rhombohedral Cl6 Pb1 Ti1 (#146) was studied in PET-OMat-S+D3(BJ) (machine-learned potential), where its incompressibility equals 13 GPa.

Within GGA-PBE, zincblende indium(III) phosphide is found to have an isotropic Poisson ratio (VRH) of 0.276, an empirically estimated Vickers hardness of 4.796 GPa, a speed of sound (longitudinal, polycrystalline) of 4.728 km/s, a transverse wave speed c$_{T}$ in a polycrystalline solid of 2.629 km/s and a θ$_{D}$^el of 293.0 K. Measurements on it find a Poisson's ratio of 0.369 (zincblende, 300 K, stress and strain within {111} plane; derived from measured elastic constants, ultrasonic wave velocity), a microindentation hardness of 4.1 GPa, a longitudinal speed of sound of 5.16 km/s, a transverse speed of sound of 3.1 km/s (zincblende, 300 K) and a Debye temperature of 425 K (quoted as acoustic-phonon Debye temperature, approximate).

hexagonal germanium monotelluride (#187) was studied in GGA-PBE, where its DOS within ~0.2 eV of E$_{F}$ equals 0.421 states/eV per atom and its average Fermi velocity equals 7.281 10⁵ m/s.

Within rVV10, CuGe2HfO5 (P3m1) is found to have a DOS within ~0.2 eV of E$_{F}$ of 0.243 states/eV per atom, an electron spin polarization in an energy window around E$_{F}$ of -16.93 % and a maximum site-projected spin moment of 0.079 μ_B.

monoclinic Ag1 Al6 Au1 Hf4 (#12) was studied in GGA-PBEsol, where its DOS within ~0.4 eV of E$_{F}$ equals 0.649 states/eV per atom.

Within GGA-PBE, InGaAlN3 (Cc) (+0.8% uniaxial strain along [010]) is found to have an elastic strain energy of 0.578 meV per atom and a σ (uniaxial, tension positive) of 1.886 GPa.

monoclinic hexabromodisilane (#12) was studied in rev-vdW-DF2, where its mean atomic volume equals 33.1 Å^3/atom. In experiments on it, the volume is 33.76 Å³/atom (173 K, diffraction).

SnZnS2 (R3m) (+1.2% biaxial strain in the (0001) plane) was studied in rev-vdW-DF2, where its lattice constant a equals 3.880 angstrom, its D$_{calc}$ equals 4.103 g/cc, its average nearest-neighbor distance ⟨d$_{NN}$⟩ equals 2.453 angstrom, its shortest S–neighbor distance in the first coordination shell equals 2.277 angstrom and its longest S–X distance (X = first-shell neighbor) equals 2.629 angstrom.